{"compound": "AgBi", "space_group": "#51", "method": "PET-OMAD-S (machine-learned potential)", "ΔHf [eV atom⁻¹]": 0.0}
{"compound": "Y3Sc3Zn2N2", "space_group": "R-3m", "system": "1 + 1 superlattice", "method": "PBEsol", "near-Fermi-level density of states (DOS, window half-width ≈ 0.4 eV) [states/eV per atom]": 0.821, "arithmetic mean of the Voigt and Reuss shear moduli [GPa]": 69.63, "VRH-averaged elastic modulus E [GPa]": 168.8, "polycrystalline Poisson's ratio ν (Hill average)": 0.212, "longitudinal wave speed cL in a polycrystal [km s⁻¹]": 6.183, "speed of sound (shear waves, polycrystal) [km s⁻¹]": 3.736}
{"compound": "VFe", "space_group": "#221", "method": "PBEsol", "calculated density [g/cm3]": 7.756, "mean NN distance [Å]": 2.458, "cell length a [Å]": 2.838, "avg. distance from Fe to its 8 NNs [Å]": 2.458, "measured": "a = 2.91 Å (295 K, experimental value quoted from the Pearson database)"}
{"compound": "Ni₅CuSb₂", "space_group": "#166", "method": "BLYP", "near-Fermi-level density of states (DOS, window half-width ≈ 0.4 eV) [states/eV per atom]": 0.590}
{"compound": "Fe₆AlGa", "space_group": "#123", "system": "m/n superlattice, m = 1, n = 1", "method": "TASK", "total magnetic moment per atom [μB per atom]": 1.9}
{"compound": "D022 NbAl₃", "method": "MS0", "volume per atom [Å³/atom]": 16}
{"compound": "Cu₂AlB₂", "space_group": "#65", "method": "r²SCAN-L", "near-Fermi-level density of states (DOS, window half-width ≈ 0.4 eV) [states/eV per atom]": 0.295}
{"compound": "CoIr₂Si₂", "space_group": "#164", "method": "PBEsol", "compression modulus [GPa]": 247}